Calculated properties

rhombohedral AlBiO₃ by PBE (remark: without LO-TO splitting) -> ω_max(Γ) 696 1/cm
Pd₂FeCrP₂ [P-62m], lattice parameters set to CrFeNi₂P₂ values by PBE -> near-Fermi-level density of states (DOS, window half-width ≈ 0.4 eV) 0.678 states/eV per atom, spin polarization near EF -19.25 %, largest on-site spin moment 1.738 μ_B
Ga3Al3N5As [Cm] by PET-OMat-S (machine-learned potential) -> wavenumber of the lowest-lying optical phonon at the Brillouin zone centre (negative if imaginary) 89.42 1/cm
LaLi₃ [P4/mmm] by PBE -> a 4.473 Å, cell length c 5.368 Å, volumetric mass density 2.470 g/cc, average nearest-neighbor distance 3.163 Å
InCo₂Sb [P2₁], -0.75% uniaxial deformation along [001] by PBEsol (remark: doubtful: the average over energy may be far from the value at the Fermi level itself, and can even change the other way) -> near-Fermi-level density of states (DOS, window half-width ≈ 0.2 eV) 0.604 states/eV per atom
CsCl-type AlPd by r²SCAN -> B0 173 GPa
rutile (titanium dioxide), -1.6% uniaxial deformation along [001] by r²SCAN -> static relative permittivity 278.3 [measured: unstrained TiO2 (rutile, P42/mnm): static permittivity = 100 (ceramic)]
Sn₂GeSi₇ [Cm], (010)-plane biaxial strain: +1% by PET-OMat-S (machine-learned potential) -> V/N 23.7 Å³/atom
SnGeSi₂O₈ [C2] by PBEsol -> V/N 15.4 Å³/atom
GeSi₂O₆ [C2], under +3% shear between [010] and [100] by rigid-ion Morse (force field) (remark: without LO-TO splitting) -> ω_max(Γ) 1049 1/cm
indium arsenide by PBE -> B0 48 GPa [measured: bulk modulus = 58 GPa (cubic)]
NaCuO [P4/mmm] by PBE (remark: doubtful) -> directional harmonic mean hole mass ⟨1/mh*⟩⁻¹ 2.078 m_0
α-Ga2O3 [R-3c], -1% biaxial strain in the (0001) plane by PBEsol -> wavenumber of the lowest-lying optical phonon at the Brillouin zone centre (negative if imaginary) 153.7 1/cm
HgCdSTe [R3m], (0001)-plane biaxial strain: +3% by PBE (remark: without LO-TO splitting) -> ω_max(Γ) 239 1/cm
AlGa₂In₂As₅ [Imm2], +3.6% (001) biaxial strain, out-of-plane dimension fixed by PET-MAD-S 1.6 (machine-learned potential) -> E_strain 25.61 meV atom⁻¹, mean in-plane stress σ∥ (positive = tensile) 4.242 GPa
Ce2ZrO6 [P-3m1] by MACE-MPA-0+D3(BJ) (machine-learned potential) -> formation enthalpy -3.62 eV/atom
Pt2Si3 [P63/mmc], +1.6% biaxial strain in the (0001) plane by PBE -> wavenumber of the lowest-lying optical phonon at the Brillouin zone centre (negative if imaginary) -32.52 1/cm
niobium, external pressure of 8 GPa by MACE-MPA-0 (machine-learned potential) -> V/N 17.5 Å³/atom [measured: Nb (Im-3m) at ambient pressure: volume = 18.07 Å³/atom (diffraction)]
Sn₂PbBaO₆ [P4/mmm] by HSE06@PBE -> calculated energy band gap 2.85 eV
Sn₂ZnMgO₆ [R3] by PBE+D3 -> calculated smallest valence-to-conduction band gap at the same k-point 1.773 eV
CuI [Fm-3m] by rSCAN (remark: doubtful: it includes the strain energy of another functional's geometry) -> energy relative to the P-3m1 phase 202.1 meV atom⁻¹
BiTaO4 [Cmmm], started as P2/m by PBEsol -> energy relative to the Cmmm phase 0.00 meV atom⁻¹
lanthanum aluminate [P3m1] by HSE06@PBE -> calculated smallest valence-to-conduction band gap at the same k-point 4.021 eV [measured: LaAlO3 (perovskite, R-3c): band gap = 5.6 eV]
ZrCaO₂F₂ [R3m] by PBEsol -> electron band mass 1.65 m_0